Formula & Symmetry & Case & experimental value & Functional & Volume per atom [Å^3/atom] \\
\hline
1:2 ordered perovskite barium magnesium niobate & - & at 5 gigapascals & Ba3MgNb2O9 (P-3m1) at ambient pressure: volume = 13.64 Å³/atom (diffraction) & PET-OMat-S (machine-learned potential) & 14 \\
AgHgH$_3$ & Pm$\bar{3}$m, no. 221 & - & - & PET-MAD-S 1.6 (machine-learned potential) & 12 \\
Sc$_2$TaVO$_8$ & I$\bar{4}$, no. 82 & - & - & PBEsol & 11 \\
HfZrS$_4$ & P$\bar{4}$m2, no. 115 & - & - & LDA & 19 \\
PtTl4 & Im-3m & at 3 GPa & - & PET-OMAD-S (machine-learned potential) & 26 \\
Ge$_2$InGaTe$_5$ & R3m, no. 160 & - & - & rev-vdW-DF2 & 28 \\
MoZrS$_4$ & Cmmm, no. 65 & at 2 gigapascals & - & PBEsol & 20 \\
B2 RuZr & Pm-3m & - & volume = 17.21 Å³/atom (diffraction) & PET-OMAD-S (machine-learned potential) & 17 \\
HfWO$_5$ & Pm, no. 6 & - & - & PBEsol & 14 \\
Sc$_2$SnHfO$_6$ & R$\bar{3}$, no. 148 & at 3 gigapascals & - & PET-OMat-S (machine-learned potential) & 14 \\
W$_2$MoCo & Fm$\bar{3}$m, no. 225 & +0.8% uniaxial deformation along [111] & - & SevenNet-0 (machine-learned potential) & 15 \\
SmCrO3 & Pnma & - & SmCrO3 (Pm-3m): volume = 11.50 Å³/atom (diffraction) & PBE+U & 12 \\
PbGe$_2$Se$_3$ & P$\bar{3}$m1, no. 164 & biaxially strained by +1.6% in the (0001) plane & - & PBEsol & 24 \\
Mg2CuO3 & Immm & - & - & PBEsol & 10 \\
Al$_2$PBi & P3m1, no. 156 & - & - & SevenNet-0 (machine-learned potential) & 26 \\
rutile hafnia & P4$_2$/mnm, no. 136 & - & HfO2 (P21/c): volume = 11.53 Å³/atom (diffraction) & LDA & 12 \\
BaSrNI & R3m, no. 160 & - & - & PBE & 30 \\
wurtzite aluminum arsenide & P6$_3$mc, no. 186 & biaxially strained by -1% in the (10$\bar{1}$0) plane & unstrained AlAs (F-43m): volume = 22.67 Å³/atom (diffraction) & PBE & 23 \\
LaAuCdCu & F$\bar{4}$3m, no. 216 & - & - & SevenNet-l3i5 (machine-learned potential) & 22 \\
thallium(I) triiodide & I4/mmm, no. 139 & - & - & PBE+D3(BJ) & 39 \\
GeSiC$_2$ & P$\bar{6}$m2, no. 187 & at 8 gigapascals & - & MACE-MPA-0+D3(BJ) (machine-learned potential) & 13 \\
In$_2$BN$_3$ & P3m1, no. 156 & - & - & PBEsol & 12 \\
scheelite-type thorium germanate & - & biaxially strained by -1.5% in the (001) plane & unstrained ThGeO4 (I41/amd): volume = 14.24 Å³/atom (diffraction) & PET-OMat-S (machine-learned potential) & 13 \\
Al2Zr2O7 & C2/m & at 4 GPa & - & r²SCAN & 12 \\
In2GaAlO6 & P-6m2 & +1.5% uniaxial strain along [0001] & - & PBE & 12 \\
TiTaRuCo & P4mm, no. 99 & biaxially strained by +2% in the (110) plane & - & PBE & 15 \\
SnSSe & Cm, no. 8 & - & - & PET-OMat-S (machine-learned potential) & 26 \\
GaTaC$_2$ & P6$_3$mc, no. 186 & - & - & r²SCAN+rVV10 & 13 \\
cubic K2SnCl6 & Fm-3m & +1% uniaxial strain along [111] & unstrained K2SnCl6 (Fm-3m): volume = 27.64 Å³/atom (diffraction) & PBEsol & 27 \\
zinc tin phosphide & Fdd2, no. 43 & ordered I$\bar{4}$ structure & - & SevenNet-0+D3(BJ) (machine-learned potential) & 22 \\
WMoN$_2$ & P6$_3$/mmc, no. 194 & biaxially strained by +1.5% in the (0001) plane & - & PET-MAD-S 1.6 (machine-learned potential) & 10 \\
InGaNSb & Pmc2$_1$, no. 26 & +2% uniaxial deformation along [001] & - & LDA & 21 \\